SevenNet-0 (machine-learned potential) run on monoclinic Sn2Ge3Se2Te3 in Cm, (010) surface, film thickness 4.2 Å finished: surface energy = 0.1 J/m²
PBEsol run on orthorhombic SiGe in Pmma finished: lattice constant a = 3.927 Å, lattice constant b = 3.936 Å, lattice constant c = 5.548 Å
HSE06 run on trigonal Ga2AlP2Sb in P3m1, (11-20) surface, film thickness 4.1 Å finished: computed smallest direct gap = 2.572 eV
rev-vdW-DF2 run on AlB2-type LuB2 in P6/mmm, (11-20) surface, 9.6 Å film finished: work function = 3.7 eV
PBEsol run on monoclinic NaLiAl2O4 in C2/m finished: lattice constant a = 10.23 Å, lattice constant b = 2.844 Å, lattice constant c = 4.937 Å, density = 3.462 g/cm³, mean distance to the nearest neighbour = 1.988 Å, β of the conventional cell = 98.95 °
PW91 run on monoclinic Ag10SbPS8 in Cm, neutral Cu interstitial (Cu_i), supercell size: 40 atoms, reference: pure elements (remark: doubtful: it includes the strain energy of another functional's geometry) finished: formation energy = 1.0 eV
PBEsol run on TaMoCo3Ni3 in Amm2, V substituting for Ta, 1 in 4 finished: density of states within about 0.4 eV of the Fermi level = 0.811 states/eV per atom
LDA run on monoclinic SnSi5Ge5C in Pm finished: density of states within about 0.4 eV of the Fermi level = 0.123 states/eV per atom
r2SCAN run on CrSiTe3 in R-3, sheet, 2 layers finished: ionization energy = 5.1 eV
PBEsol run on wurtzite MgO in P6_3mc, (11-20) surface, film thickness 6.6 Å finished: ionization energy = 5.6 eV; vs experiment: MgO (Fm-3m): ionisation energy = 6.7 eV (MIES)
PBE+SOC run on BeNi, thin (110)-oriented layer, ~11 Å thick, outermost Be replaced by Ti finished: work function = 2.6 eV
LAK run on ScSbSeTe2 in R3m, sheet, 1 layer (remark: doubtful) finished: electron affinity = 3.9 eV
r2SCAN run on hexagonal TiReSi in P-62m, (10-10) surface, film thickness 7.9 Å finished: work function = 4.6 eV
TPSS run on cubic BeAlCo2 in Fm-3m finished: volume = 10 Å³ per atom
PBE run on rhombohedral Al2CS in R3m, (11-20) surface, film thickness 8.6 Å finished: surface energy = 1.2 J/m²
LDA run on cubic S in Pm-3m finished: density of states within about 0.4 eV of the Fermi level = 0.444 states/eV per atom
PET-OMat-S (machine-learned potential) run on monoclinic Ta4Nb3MoC6 in Pm finished: shear modulus (Hill average) = 118.7 GPa, Young's modulus (Hill average) = 309.6 GPa, highest zone-centre vibration of the computed cell = 680.3 cm⁻¹, energy of mixing from Ta2Nb2C3 and Ta2Mo2C3 in the R3m structure = -32.39 meV/atom
WC run on In2S3 in R-3c, (10-11) surface, 5.5 Å film (remark: doubtful: it includes the strain energy of another functional's geometry) finished: surface energy = 0.4 J/m²
PBE run on CdI2-type MgBr2 in P-3m1, sheet, 3 layers finished: ionization energy = 7.3 eV
HSE06@PBE run on Sn2S3Se in Pmc21, sheet, 1 layer (remark: doubtful) finished: electron affinity = 5.1 eV
PBE run on tetragonal InAlSb2 in P-4m2, neutral In vacancy (V_In), 32-atom simulation cell finished: computed widest gap near the Fermi level = 0.212 eV, computed gap between filled and empty levels = 0.000 eV
PBE run on rhombohedral Li4CdP2 in R-3m, (11-20) surface, film thickness 10.9 Å finished: computed smallest direct gap = 0.980 eV
r²SCAN+rVV10 run on triclinic Bi3SbSe3Te3 in P1, Ti dopant on a Bi site (Ti_Bi) (site 1 of 3), 1 in every 9 substituted finished: net spin moment of the cell = 1 μB, largest spin moment on one atom = 0.835 μB
PBEsol run on trigonal InGaNAs in P3m1, neutral Ga vacancy (V_Ga), supercell size: 36 atoms, reference: pure elements finished: formation energy = 2.5 eV
PBEsol run on rhombohedral Mg2SnGeO6 in R3, neutral Sn antisite on the Mg site (Sn_Mg) (site 2 of 2), supercell size: 40 atoms, reference: pure elements finished: formation energy = 5.6 eV
PBEsol run on monoclinic Ge2Si3C3Sn2 in Cm, neutral Ge vacancy (V_Ge) (3-fold site), supercell size: 30 atoms, reference: pure elements (remark: doubtful) finished: formation energy = 0.5 eV
LDA run on tetragonal CaCo2As2 in I4/mmm finished: density of states within about 0.2 eV of the Fermi level = 0.657 states/eV per atom, spin polarisation near the Fermi level = 14.81 %, largest spin moment on one atom = 0.571 μB; vs experiment: ordered moment = 0.37 μB (for Co, 10 K, saturation magnetisation)
PBEsol run on Pd2GeSi in Pmn21, (010) surface, 11.6 Å film (remark: doubtful: it includes the strain energy of another functional's geometry) finished: surface energy = 1.5 J/m²
BLYP run on tetragonal NbFeZn2 in P4/mmm finished: density of states within about 0.2 eV of the Fermi level = 0.558 states/eV per atom, mean Fermi velocity = 4.023 10⁵ m/s, spin polarisation near the Fermi level = -21.96 %, largest spin moment on one atom = 2.374 μB
PBEsol run on orthorhombic Mg5ZnO6 in Cmmm, (010) surface, film thickness 6.3 Å finished: electron affinity = 2.1 eV
MACE-MPA-0 (machine-learned potential) run on tetragonal MgZn4O5 in I-4 finished: volume = 12 Å³ per atom
PET-OMAD-S (machine-learned potential) run on YScIn2N4 in C2/m finished: shear modulus (Hill average) = 90.35 GPa, Young's modulus (Hill average) = 230.9 GPa, Poisson's ratio (Hill average) = 0.278, longitudinal speed of sound in a polycrystal = 6.521 km/s, transverse speed of sound in a polycrystal = 3.618 km/s, elastic Debye temperature = 515.4 K